Computed values

When SnSi2O6 (No. 21) is calculated with HSE06 hybrid DFT, the computed smallest direct gap is 4.943 eV. When InSe (No. 194) is calculated with DFT-LDA (remark: doubtful: it includes the strain energy of another functional's geometry), the energy relative to the R3m structure is 55.38 meV/atom. Measurements on NiTi (P21/m) find a volume of 13.68 Å³/atom (diffraction). When B2 NiTi is calculated with DFT (PBE), the volume is 13.6 Å³/atom. As measured, unstrained RbCdF3 (perovskite (cubic), Pm-3m) has a density of 4.971 g/cm³ (298 K, X-ray). We ran DFT (PBE) on RbCdF3 (No. 221) (biaxially strained by -0.75% in the (110) plane) and found that its density is 4.672 g/cm³, its mean distance to the nearest neighbour is 2.426 Å, its shortest distance from Cd to its first shell of neighbours is 2.234 Å, its longest distance from Cd to its first shell of neighbours is 2.251 Å and its strain normal to the (110) plane is 0.733 %.